First-principles data

| Formula | Symmetry | Case | measured | Functional | Result |
|---|---|---|---|---|---|
| AlMg2AsN4 | Pmn21, orthorhombic | temperature: 300, mass of: As, mass: 31.0 | - | Boltzmann equation in r²SCAN, with As's mass set to 31 | r2SCAN Boltzmann-transport lattice thermal conductivity κ_lat at 300 K, averaged over x, y and z, with the mass of one element artificially changed 76.81 W/(m·K); maximum directional κ_L at 300 K from the r2SCAN phonon Boltzmann transport equation with one element's mass modified 88.49 W/(m·K); lattice thermal conductivity along the least conductive direction at 300 K (BTE, r2SCAN, one element's atomic mass modified) 59.11 W/(m·K); ratio of maximum to minimum directional lattice thermal conductivity at 300 K from the Boltzmann transport equation with r2SCAN and an altered atomic mass for one element 1.50; κ_lat (avg., isotopically pure, 300 K, r2SCAN-BTE, mass of one element modified) 80.90 W/(m·K); mean phonon Γ/ω at 300 K (r2SCAN BTE, atomic mass of one species altered) 0.38 % |
| Ba2LuSbO6 | Fm-3m | - | - | r²SCAN0 | ΔE_f -2.98 eV atom⁻¹ |
| Ta4Ag2O11 | R-3c, rhombohedral | - | - | r²SCAN with the gap of HSE06, with independent particles | largest principal static electronic refractive index n(0) 2.26; oscillator energy in the single-oscillator model of refractive index dispersion 7.7 eV |
| MgC4N2H4Cl2 | Cmmm, orthorhombic | - | - | r2SCAN meta-GGA | crystallographic density D_x 1.82 g/cc; ΔE vs. competing phases 188 meV atom⁻¹; atomisation energy per atom 4.63 eV atom⁻¹ |
| PdNa2O2 | Cmc21, orthorhombic | - | - | HSE06+D3 | total magnetic moment per atom 0.00 μB/atom |
| PdSn4 | Ccce | - | bulk modulus 89 GPa (powder) | r²SCAN+rVV10 | K_0 70 GPa |
| TlCd3Mg6 | P21/m, monoclinic | - | - | r2SCAN meta-GGA | crystallographic density D_x 5.27 g/cc; ΔE vs. competing phases 18 meV atom⁻¹; atomisation energy per atom 1.63 eV atom⁻¹; DOS(E_F) 0.31 per eV per atom |
| zeta-phase Ta4C3 | - | non-spin-polarized | - | r2SCAN meta-GGA | mean atomic volume 12.3 Å³ per atom |
| Mn6Co6Ga3Ge | R-3m | (0001) surface | - | r2SCAN meta-GGA | surface energy σ 1.83 J m⁻² |
| GeF4 | I-43m | - | - | HSE06 with spin-orbit coupling | ΔE_g (smallest vertical gap minus band gap, HSE06 with SOC) 0.30 eV; spin–orbit lowering of the HSE06 gap E_g 0.01 eV |
| Ti2Ca2SrO7 | Cmc21, orthorhombic | - | - | HSE06 hybrid DFT | mean atomic volume 12.2 Å³ per atom |
| Fe3Mo3C | Fd-3m, cubic | (110) facet | - | r2SCAN meta-GGA | surface energy σ 2.80 J m⁻² |
| BaBiO4B | Pnma, orthorhombic | (101) facet | - | r²SCAN+rVV10 | valence band maximum below the vacuum level 5.75 eV |
| wurtzite MgS | - | - | - | r2SCAN meta-GGA | lattice thermal conductivity along the a axis at 300 K from the Boltzmann transport equation with r2SCAN 39.77 W/(m·K); lattice thermal cond. κ_latt ∥ b (T = 300 K, r2SCAN, Boltzmann eq.) 39.77 W/(m·K); lattice thermal conductivity along the c axis at 300 K (BTE, r2SCAN) 42.24 W/(m·K); MFP below which phonons contribute 50% of κ_lat at 300 K (r²SCAN, BTE) 69.3 nm; isotropic average of the lattice thermal conductivity tensor at 300 K without isotopic disorder (phonon Boltzmann equation, r2SCAN meta-GGA) 43.02 W/(m·K); four-phonon contribution to the total scattering rate of heat-carrying phonons at 300 K (BTE, r2SCAN) 13.8 % |
| Ga3RuGd | Pm-3m, cubic | (100) facet | - | r²SCAN+rVV10 | surface energy σ 1.69 J m⁻² |
| AlMoZr | Imma, orthorhombic | start: r²SCAN | - | G0W0 from r²SCAN | τ_e at 2 eV (G₀W₀) 5.6 fs; λ_IMFP of electrons at an energy of 2 eV (G0W0) 2.09 nm; G0W0 hole lifetime at 2 eV 4.2 fs; hole λ_inel (2 eV, G₀W₀) 1.1 nm; λ_IMFP of electrons at an energy of 5 eV (G0W0) 0.5 nm |
| InAsSe3 | Cmc21, orthorhombic | - | - | r²SCAN+rVV10 | mean atomic volume 24.7 Å³ per atom |
| AgSc2Si2 | P4/mbm, tetragonal | - | - | linear response in r²SCAN | λ_ep 0.41 |
| AgIn2AsS2 | I-4m2 | - | - | Boltzmann equation in r²SCAN+rVV10 | off-diagonal share of the phonon thermal conductivity at 300 K (r2SCAN including dispersion interactions) 6.58 %; κ_L,max/κ_L,min at 300 K (r2SCAN, BTE) 2.70; minimum principal component of κ_ph(300 K) from the BTE at the r²SCAN level 0.67 W/(m·K); mean relative phonon linewidth at 300 K (dispersion-corrected r2SCAN) 3.2 %; BTE-calculated mean phonon thermal conductivity κ_ph at 300 K using the r²SCAN functional 1.42 W/(m·K) |
| W2CsO6 | Fd-3m, cubic | (311) facet | - | r2SCAN meta-GGA | surface energy σ 0.66 J m⁻² |
| InCa2N | Cmcm, orthorhombic | - | InCa2N (orthorhombic): density 3.915 g/cm³ (single crystal, 160 K, X-ray density from lattice parameters) | DFT (PBEsol) | crystallographic density D_x 4.07 g/cc; ΔE vs. competing phases -17 meV atom⁻¹; DOS(E_F) 0.31 per eV per atom |
| scheelite-type VYO4 | - | - | VYO4 (I41/amd): density 4.22 g/cm³ (298 K) | r²SCAN+rVV10 | crystallographic density D_x 4.83 g/cc; ΔE vs. competing phases 8 meV atom⁻¹; atomisation energy per atom 6.77 eV atom⁻¹ |
| zircon-type YPO4 | - | - | band gap 8.1 eV, density 4.277 g/cm³ (xenotime, X-ray cell) | r²SCAN0 | calculated lowest direct bandgap 9.28 eV; crystallographic density D_x 4.31 g/cc; ΔE vs. competing phases -202 meV atom⁻¹ |
| Zn3CdS4 | P-43m, cubic | - | - | HSE06+D3 | mean atomic volume 20.4 Å³ per atom |